DFT results

Ba2Mg3Zn2 [C2/m, #12] by DFT-r2SCAN -> shear modulus 12.2 GPa, tensile modulus 31.7 GPa, Poisson's ratio ν 0.30, ρ 3.82 g cm⁻³, inverse volume compressibility 26.0 GPa, universal anisotropy index A^U 1.5
SmAu2Si2 [I4/mmm, #139] by DFT-r2SCAN -> average Bader volume of Sm 18.5 Å^3, average Bader volume of Au 21.7 Å^3, average Bader volume of Si 15.8 Å^3
Na3AsS3 (sodium thioarsenite) [P213, #198] by r2SCAN shifted to the HSE06 gap -> n_∞ 2.13, electronic contribution to the dielectric constant 4.54, n(589 nm) 2.24, Abbe value 13, direct optical absorption onset E_onset at 1 μm⁻¹ 3.52 eV, theoretical absorption onset energy minus bandgap 0.09 eV
Ti4O3F9 [C2] by r2SCAN+U -> Ti 3d electron count per atom (filled states) 1.8, Ti 3d-band center vs. VBM (occupied states) -6.10 eV, O 2p electron count per atom (filled states) 4.7, O 2p-band center vs. VBM (occupied states) -4.88 eV, F 2p electron count per atom (filled states) 5.6, F 2p-band center vs. VBM (occupied states) -6.70 eV
Ca3Ru4Ga4 [I-43m, #217] by DFT-r2SCAN -> incompressibility 98 GPa
antiperovskite Sc3TlC by DFT-r2SCAN -> reflectivity for light of wavelength 450 nm 51 %, reflectivity for light of wavelength 550 nm 47 %, reflectivity for light of wavelength 633 nm 48 %, reflectivity for light of wavelength 650 nm 47 %
Mg2Pt3O8 [R-3m, #166] by DFT-r2SCAN -> E_hull 27 meV/atom, cohesion energy 4.67 eV atom⁻¹, ρ 8.29 g cm⁻³, ΔH_f (incl. SOC) -1.363 eV atom⁻¹
CaLaPtAu [Amm2, #38] by DFT-r2SCAN -> unscreened plasma energy of the conduction electrons 4.02 eV, minimum unscreened plasma energy over polarizations 3.29 eV, lowest plasmon energy ħω_pl 11.30 eV, solar absorptance of an opaque sample 45 %, daylight transmission at 10 nm thickness 40 %, width of the energy range where the principal components of Re ε differ in sign 0.00 eV
Ti2Se2S [R-3m] by r2SCAN+rVV10 -> Ti 3d electron count per atom (filled states) 2.9, occupied Ti 3d band center relative to the Fermi level -3.07 eV, Se 4p electron count per atom (filled states) 4.4, occupied Se 4p band center relative to the Fermi level -3.18 eV, S 3p electron count per atom (filled states) 4.6, occupied S 3p band center relative to the Fermi level -6.12 eV
Yb2PtGe6 [Amm2] by DFT-r2SCAN -> Yb 5d PDOS at E_F (states/eV/Yb atom) 0.36, Yb 4f PDOS at E_F (states/eV/Yb atom) 1.29, Pt 5d PDOS at E_F (states/eV/Pt atom) 0.25, Ge 4s PDOS at E_F (states/eV/Ge atom) 0.027, Ge 4p PDOS at E_F (states/eV/Ge atom) 0.29
Cu2CrO4 [Fd-3m, #227] by r2SCAN+U -> ρ 5.75 g cm⁻³
ScTi2Sn [Cmcm, #63] by DFT-r2SCAN -> unscreened plasma energy of the conduction electrons 1.76 eV, minimum unscreened plasma energy over polarizations 0.98 eV, lowest plasmon energy ħω_pl 15.51 eV, solar absorptance of an opaque sample 44 %, daylight transmission at 10 nm thickness 21 %, width of the energy range where the principal components of Re ε differ in sign 0.00 eV
CsC3ON3 [P21/c] by DFT-r2SCAN -> stiffness matrix element C46 0.8 GPa
Mg4Co7P6 [Im-3m, #229] by DFT-r2SCAN -> stiffness matrix element C11 307 GPa, stiffness matrix element C12 91.1 GPa, stiffness matrix element C44 120 GPa
Ce5Ga3 [I4/mcm, #140] by DFT-r2SCAN -> cell volume per atom 26.4 A^3/atom; vs measured: volume 26.94 Å³/atom (diffraction)
VMnRu2 [P4/mmm] by DFT-r2SCAN -> ε_2 at 3 eV excluding the intraband (Drude) term 27, ε_2 at 5 eV excluding the intraband (Drude) term 11